Calculated properties

zinc-blende ZnSe was studied in PBEsol+D3(BJ), where its volume equals 21.7 Å³ per atom. Experimentally, it has a volume of 22.55 Å³/atom (diffraction). Within DFT (PBE), galena (PbS) is found to have a formation energy per atom of -0.55 eV/atom. Experiment gives it a formation enthalpy of -100 kJ/mol (298 K).